DFT results

At the DFT (r2SCAN) level, K1 O6 Te1 V1 [Pnma] shows an ε_inf of 4.30.
According to r2SCAN, for the best-conducting or the mean polarisation, barium digermanide (BaGe2) [Fd-3m] has a lowest plasmon energy for the most conductive or the average polarisation of 12.34 eV.
According to r2SCAN+rVV10, Au1 I1 Te2 [Pmma] has a ΔHf of -0.07 eV/atom.
According to r2SCAN+rVV10, Bi1 Pb1 Te4 [P2/m] has a ΔHf of -0.12 eV/atom.
At the DFT (r2SCAN) level, C2 K2 Pd1 [P-3m1] shows a static dielectric constant used in the polaron calculation of 9.9.
At the PBEsol, Reuss's bound at 300 K level, Nb3AuZn [P213] shows a Reuss lower bound on the bulk modulus at T = 300 K from GGA-PBEsol of 181.9 GPa.
According to DFT (r2SCAN), Na2 O5 Pb2 [Cmcm] has a ΔHf of -1.30 eV/atom.
At the DFT (r2SCAN) level, CaAgBi [Pnma] shows a crystallographic density Dx of 7.43 g/cm³, an E_compound − E_competing phases of 11 meV per atom and a total density of states (TDOS) at EF of 0.00 per eV per atom.
At the DFT (r2SCAN) level, LiRhS2 [P-3m1] shows a ΔHf of -0.97 eV/atom.
According to vdW-DF3-opt2, rutile titanium dioxide has an average volume per atom of 10.4 Å³ per atom. In experiments on TiO2 (P42/mnm), the volume is 10.41 Å³/atom (diffraction).
At the r2SCAN+rVV10 level, Ba1 Pb1 S2 [R-3m] shows an electron effective mass of 0.34 m₀.
According to DFT (r2SCAN), LiGaBr4 [Cmcm] has an ε_inf of 3.25, a minimum optical vibrational frequency of 34 cm-1, a highest zone-centre vibrational frequency including the LO shift of 314 cm-1 and a summed width of the hyperbolic frequency windows of 163 cm-1.
At the vdW-DF-cx level, Mo1 Nb1 Te1 [P4/nmm] shows a net magnetic moment μ of 0.00 μ_B/atom.
At the at 0 K, r2SCAN level, sodium metavanadate (NaVO3) [Cm] shows a largest linear electro-optic coefficient at constant strain of 52.82 pm/V, a maximum n³r (clamped) of 666.9 pm/V and a constant-strain n³r normalised by the permittivity along the field for the most favourable direction of 30.62 pm/V.
According to HSE06 with spin-orbit coupling, SbPoCl [P63mc] has a proportion of conduction band edge spin polarization along one axis, HSE06 hybrid functional of 53 %, a CB-edge spin splitting Δc from HSE06 of 0.000 meV, a HSE06 band gap including spin-orbit coupling of 0.07 eV, a uniaxial share of the spin texture around the valence band maximum, calculated with HSE06 of 50 %, a spin splitting at the top of the valence band with the HSE06 hybrid functional of 60 meV and a Rashba parameter at the conduction band minimum (HSE06) of 0.06 eV Å.
According to time-dependent LDA, Cl6 Cs2 Mg1 Mn1 [Fm-3m] has a main EELS peak energy (TDDFT) of 21.6 eV.